We ran r²SCAN on tetragonal LiCaCu2N2 (space group P-4m2) (remark: the magnetic order is undecided) and found that its largest atomic moment is 0.23 μB, its magnetisation is 0.15 T, its size of the spin polarisation at Fermi level is 98 % and its lead of parallel spins over the best other order is 2 meV per magnetic atom.
We ran PBE on La4InAl3 (space group Amm2) and found that its magnetic moment is 0.00 μB per atom.
When trigonal Y2MgCBr4 (space group P-3m1) (temperature: 300, mass of: Mg, mass: 190.0) is calculated with Boltzmann equation in r2SCAN+rVV10, with Mg's mass set to 190, the mean lattice thermal conductivity at 300 K by the Boltzmann equation in r2SCAN, with one element's mass changed is 4.22 W/(m K), the lattice thermal conductivity in its best direction at 300 K by the Boltzmann equation in r2SCAN, with one element's mass changed is 6.05 W/(m K), the lattice thermal conductivity in its worst direction at 300 K by the Boltzmann equation in r2SCAN, with one element's mass changed is 0.55 W/(m K), the ratio of the best direction's lattice thermal conductivity to the worst's at 300 K by the Boltzmann equation in r2SCAN, with one element's mass changed is 11.02, the mean lattice thermal conductivity with one isotope of each element at 300 K by the Boltzmann equation in r2SCAN, with one element's mass changed is 4.28 W/(m K) and the mean width of the phonons, as a share of their frequency, at 300 K by the Boltzmann equation in r2SCAN, with one element's mass changed is 2.2 %.
When orthorhombic KAgO2 (space group Cmcm) is calculated with the Bethe-Salpeter equation (on r2SCAN's bands), the binding energy of the lowest singlet exciton by the Bethe-Salpeter equation is 1.792 eV and the height of the lowest singlet exciton above the lowest triplet is 437.1 meV.
We ran r²SCAN on tetragonal ErYbMg2 (space group P4/mmm) and found that its density is 5.90 g/cm³ and its states at Fermi level is 1.17 per eV per atom.
We ran r2SCAN+rVV10 on rhombohedral ZrHCl (space group R-3m) and found that its formation energy is -1.29 eV per atom.
We ran PBEsol on tungsten aluminum boride MAB phase and found that its magnetic moment is 0.00 μB per atom.
When tetragonal OsReO6 (space group P4/mmm) is calculated with r²SCAN, the density is 7.50 g/cm³, the cohesive energy is 5.52 eV/atom and the states at Fermi level is 0.204 per eV per atom.
When Y2AlTaO7 (space group P21) is calculated with r²SCAN, the density is 6.45 g/cm³, the energy above competing phases is 68 meV/atom and the cohesive energy is 7.14 eV/atom.
When cubic Zr3FeH8 (space group Pm-3m) is calculated with r²SCAN, the largest atomic moment is 2.71 μB, the magnetisation is 0.00 T, the size of the spin polarisation at Fermi level is 0.0 % and the lead of parallel spins over the best other order is -32.8 meV per magnetic atom.
We ran r2SCAN+rVV10 on triclinic IrSi3P3 (space group P1) and found that its computed band gap is 1.11 eV. Measurements on IrSi3P3 (Cm) find a smallest direct gap of 1.8 eV (powder, diffuse reflectance).
We ran r²SCAN on tetragonal Zn4PTe2I (space group I-4) and found that its electronic permittivity by r2SCAN is 7.29.
When hexagonal KTaTe3 (space group P6_3/mmc) is calculated with r2SCAN+rVV10, the density is 6.02 g/cm³, the energy above competing phases is 41 meV/atom, the cohesive energy is 3.99 eV/atom and the states at Fermi level is 0.40 per eV per atom.
We ran r²SCAN on tetragonal BaRh2P2 (space group I4/mmm) and found that its magnetic moment is 0.00 μB per atom.
We ran r2SCAN+rVV10, averaged at 300 K on hexagonal cadmium hydroxybromide (space group P6_3mc) and found that its mean hole mass is 2.62 mₑ.
We ran r2SCAN+rVV10 on Li3SeF (space group Pm-3m) and found that its density is 3.21 g/cm³, its energy above competing phases is 56 meV/atom and its cohesive energy is 3.77 eV/atom.
We ran linear response in PBEsol on rhombohedral AlB3 (space group R-3m) and found that its electron-phonon coupling λ is 0.67.
When tetragonal Cu5AuTa2Se8 (space group P-42m) is calculated with r²SCAN, the electronic permittivity is 6.97.
We ran HSE06 on orthorhombic CdInBr3 (space group Pnma) and found that its computed least direct gap is 1.92 eV.
We ran r2SCAN, from the optical spectrum on tetragonal Hf2TaN4 (space group I4/mmm) and found that its plasma energy of the free electrons is 4.48 eV.
We ran PBEsol on hexagonal Zr5Pb3O (space group P6_3/mcm) and found that its phonon-limited resistivity at 300 K is 61.9 μΩ cm.
When monoclinic BiInS2Cl2 (space group P2_1/m) is calculated with optB86b-vdW, the volume is 25.4 Å³ per atom.
When hexagonal NaScI3 (space group P-6c2) is calculated with r2SCAN+rVV10, the spin polarisation of the current, negative for the minority spin is 0.0 %, the root-mean-square Fermi velocity is 3.04 10⁵ m/s, the lowest plasma frequency of any direction is 0.78 eV, the resistivity times mean free path is 55.3 10⁻¹⁶ Ω m², the resistivity times mean free path, along the best axis is 26.1 10⁻¹⁶ Ω m² and the resistivity times mean free path, along the worst axis is 125.5 10⁻¹⁶ Ω m².
We ran r2SCAN+rVV10 on hexagonal NdPt3BeB (space group P-6m2) and found that its formation energy is -0.80 eV per atom.